Calculated properties

Crystal; Space group; System; Functional; Computed band-gap energy [eV]; experimental value
trigonal AlBN2; P3m1; applied [1-100]–[11-20] shear of +0.75%; PBE; 4.23; -
tetragonal ScInN2; P4/mmm; -2% uniaxial strain parallel to [110]; HSEsol; 1.69; -
rhombohedral In2Ga3P5; R3m; -; r²SCAN+rVV10; 1.20; Ga0.6In0.4P (alloy, F-43m): band gap = 1.85 eV (approximate, 30-35 nm film made by In ion implantation into GaP(111) and annealing)
rhombohedral scandium oxide (Sc2O3); R-3c; constrained to the In2O3 lattice; vdW-DF-C09; 3.75; unstrained Sc2O3 (Ia-3): band gap = 6.3 eV
HfZrS4; C2/m; -0.5% biaxial strain in the (100) plane; PBE+D3(BJ); 0.70; -
CTe3Se; Cm; -; rev-vdW-DF2; 0.00; -
trigonal Ga3PAs2; P3m1; -2% uniaxial strain parallel to [1-100]; LDA; 0.60; -
half-Heusler HfNiPb; -; -; LAK; 0.43; -
orthorhombic La2YAl3O9; Cmmm; -; HSE06@PBE; 4.95; -
β-silicon tetrabromide; -; +1.5% uniaxial strain parallel to [001]; HSE06; 5.30; -
orthorhombic Sr10Ge3Si3; F222; (100) in-plane biaxial strain of +3%, no out-of-plane cell relaxation; PBEsol; 0.00; -
monoclinic Pt4TiSi3; Pm; -; PBEsol; 0.00; -
triclinic HgV2P4O14; P-1; (010)-plane biaxial strain: -1%; PBE; 0.00; -
CsCl-type ruthenium monosilicide; Pm-3m; -4.5% [001] uniaxial strain, lateral dimensions fixed; WC; 0.00; unstrained RuSi (P213): band gap = 0.26 eV (electrical transport)
trigonal AgInAsCl; P3m1; -; LDA; 0.19; -
monoclinic GeSi3O8; C2/m; (010)-plane biaxial strain: -1%; HSE06@PBE; 6.19; -